Calculated properties

| Compound | Space group | Case | Theory | Remark | Ionization energy [eV] | experiment |
|---|---|---|---|---|---|---|
| monoclinic Cd5HgSe3Te3 | #8 | (010) face, t_film = 20.0 Å | GGA-PBE | - | 5.2 | - |
| MgCd2PAs | P3m1 | (11-20) surface, 4.2 Å film | GGA-PBEsol | - | 4.9 | - |
| orthorhombic Au2O3 | #43 | (010) face, t_film = 13.0 Å | HSE06@PBE | doubtful: the step to a band edge, which was taken from another method's bands, may not hold here | 7.5 | - |
| TiO2(B) | C2/m | (110) surface, 3.6 Å film | GGA-PBEsol | - | 7.5 | TiO2 (P42/mnm): ionisation energy 8.2 eV ((110) face) |
| Mo4Se5S3 | - | 2D sheet | GGA-PBEsol | doubtful | 5.5 | - |
| alpha-cristobalite SiO2 | #92 | (001) face, t_film = 8.5 Å | r²SCAN+rVV10 | - | 8.2 | SiO2 (amorphous): ionisation energy 9.4 eV |
| orthorhombic GeSe | - | 2D sheet, 1-layer slab | GGA-PBEsol | - | 4.6 | GeSe (orthorhombic layered, Pnma): ionisation energy 5.48 eV (XPS) |
| trigonal CdHgS2 | #156 | (11-20) face, t_film = 8.3 Å | GGA-PBEsol | - | 5.9 | - |
| AlSb | F-43m | (110) surface, 6.5 Å film | r²SCAN | - | 5.2 | ionisation energy 5.15 eV (single crystal, (110) face, photoelectric threshold) |
| B1 LiH | - | (001) face, t_film = 10.1 Å | rSCAN | - | 4.4 | - |
| monoclinic InGaAlSb3 | #8 | (010) face, t_film = 13.3 Å | PBE+D3 | - | 4.4 | - |
| monoclinic NiNbO4 | #13 | (001) face, t_film = 7.5 Å | r²SCAN | - | 7.3 | - |
| monoclinic InGaS3 | #8 | (010) face, t_film = 3.8 Å | HSE06@PBE | - | 6.9 | - |
| As2Te3 | - | 2D sheet | GGA-PBEsol | - | 4.5 | - |
| rock-salt PbS | - | (001) face, t_film = 11.7 Å | GGA-PBEsol | - | 4.4 | PbS (Fm-3m): ionisation energy 5 eV (photoemission threshold) |
| monoclinic Ni3Cl5Br | #8 | 2D sheet, number of layers: 2 | vdW-DF2 | doubtful | 6.7 | - |